## CoP2O6 (P-31m), on the lattice of CoAs2O6
DFT (LDA) results
maximum spin magnetic moment on a single atom: 2.556 Bohr magnetons

## CsTlIn2I4 (P2/m), -1% uniaxial strain along [010]
SCAN0 results
computed Eg (direct): 3.589 eV

## orthorhombic silicon disulfide, +5.4% shear strain between [100] and [010]
r2SCAN+D3(BJ) results
energy difference ΔE with respect to the unstrained lattice: 2.512 meV atom⁻¹
shear stress: 0.615 GPa

## monoclinic zirconium indium gallium nitride Zr₆InGa₂N₃ (#12)
DFT (LDA) results
computed VBM–CBM gap: 0.00 eV

## tetragonal cesium silver hydride CsAgH₃ (#139)
hybrid DFT (HSE06) results
average volume per atom: 19.7 Å3/atom

## tetragonal intermetallic Mo₂Al (#139)
DFT (LDA) results
electronic density of states near the Fermi level (within about 0.2 eV): 0.794 states/eV per atom
avg. Fermi velocity vF: 3.443 10⁵ m/s

## Ta2Zr2MoP5 (P-6m2)
DFT (r2SCAN) results
formation energy per atom: -1.03 eV atom⁻¹

## cubic titanium iridium rhodium antimonide Ti₄Ir₃RhSb₄ (#215)
evGW@r2SCAN results
computed VBM–CBM gap: 1.44 eV

## CuAgS2C2O6F6 (R3)
PBEsol+D3 results
computed VBM–CBM gap: 1.73 eV

## hexagonal intermetallic LaIrNi (#187)
DFT-PBEsol results
computed VBM–CBM gap: 0.00 eV

## Ca4Cu4SbAs3 (I4mm), at 5 GPa
PET-OMat-S (machine-learned potential) results
lowest optical-branch frequency at the BZ center (negative for an imaginary mode): 64.55 1/cm

## rhombohedral Mg₃GeN₃ (#148)
PET-MAD-S 1.6 (machine-learned potential) results
formation energy per atom: -0.70 eV atom⁻¹

## LaAuO2 (R-3m)
DFT-PBEsol results
static εr: 13.3

## Sc2BiSbSe4Te2 (Cm)
rVV10 results
remark: without LO-TO splitting
maximum zone-center phonon frequency (no LO-TO splitting): 238 1/cm

## cubic intermetallic Ni₄In₅Sn₃ (#215)
DFT (r2SCAN) results
remark: doubtful
formation energy referenced to the Fm3̄m phases of NiSn₂ and NiIn₂: -28.65 meV atom⁻¹

## orthorhombic intermetallic Y₂Ni₂Sn (#71)
hybrid DFT (HSE06) results
formation energy per atom: -0.65 eV atom⁻¹

## orthorhombic Al₅PAsSb₃ (#44), at 1 GPa
DFT-PBEsol results
remark: doubtful
static εr: 12.6

## rhombohedral intermetallic TaMo₆ (#166), +1% biaxial strain in the (0001) plane
DFT (r2SCAN) results
remark: without LO-TO splitting
maximum zone-center phonon frequency (no LO-TO splitting): 235 1/cm

## Heusler GdPd₂In, +2% biaxial strain in the (001) plane
PET-OMat-S (machine-learned potential) results
lowest optical-branch frequency at the BZ center (negative for an imaginary mode): 49.59 1/cm

## tetragonal intermetallic Ta₅Cr (#123)
r2SCAN+rVV10 results
average volume per atom: 16.8 Å3/atom

## hexagonal manganese molybdenum nitride MnMoN₂ (#194)
DFT (r2SCAN) results
remark: not the ground state; without LO-TO splitting
maximum zone-center phonon frequency (no LO-TO splitting): 686 1/cm

## rhombohedral gallium (#166)
DFT-PBEsol results
average volume per atom: 21.5 Å3/atom
expt.: Ga (Cmcm): volume = 18.68 Å³/atom (257 K, diffraction)

## hexagonal zirconium gallium zinc carbide Zr₄GaZnC₂ (#187)
HSE03 results
computed VBM–CBM gap: 0.00 eV

## orthorhombic InAlBAs₃ (#31)
r2SCAN+D3(BJ)-ATM results
average volume per atom: 20.9 Å3/atom

## orthorhombic tungsten carbide W₄C₃ (#65)
PET-MAD-S 1.6 (machine-learned potential) results
shear modulus (VRH average): 180.8 GPa
Hill-averaged Young's modulus: 463.5 GPa
νH: 0.282
longitudinal sound velocity vl (polycrystalline): 6.014 km/s
isotropic aggregate VS: 3.314 km/s
Debye temperature from elastic constants: 492.7 K

## L12 PtNi3 (Pm-3m), -1% biaxial strain in the (110) plane
PBEsol+DMFT results
largest persistent d-electron local moment in the paramagnet: 0.318 Bohr magnetons
largest instantaneous d-shell moment m_inst: 1.055 Bohr magnetons
effective mass enhancement: 1.972

## trigonal tin telluride Sn₂Te₃ (#164)
DFT (LDA) results
formation energy per atom: -0.22 eV atom⁻¹

## tetragonal calcium copper arsenide CaCu₂As₂ (#139)
hybrid DFT (HSE06) results
computed VBM–CBM gap: 0.00 eV

## orthorhombic Al₃InO₄Cl₄ (#42)
r2SCAN+D3(BJ) results
density: 3.482 g/cm3
mean NN distance: 2.042 angstrom
length of lattice vector a: 6.538 angstrom
b: 7.380 angstrom
c-axis lattice parameter: 15.88 angstrom
average nearest-neighbor distance around In (CN = 6): 2.257 angstrom

## orthorhombic intermetallic LaPd₄Au (#65)
PET-OMat-S (machine-learned potential) results
formation energy per atom: -0.63 eV atom⁻¹

## rhombohedral boron nitride, +1% biaxial strain in the (0001) plane
DFT (LDA) results
average volume per atom: 8.7 Å3/atom
expt.: unstrained BN (F-43m): volume = 5.91 Å³/atom (diffraction)

## tetragonal yttrium indium nitride YInN₂ (#141)
DFT-PBEsol results
elastic stiffness c13: 124.5 GPa
elastic stiffness c33: 315.2 GPa
elastic stiffness c44: 112.1 GPa
νH: 0.257
longitudinal sound velocity vl (polycrystalline): 6.481 km/s
isotropic aggregate VS: 3.704 km/s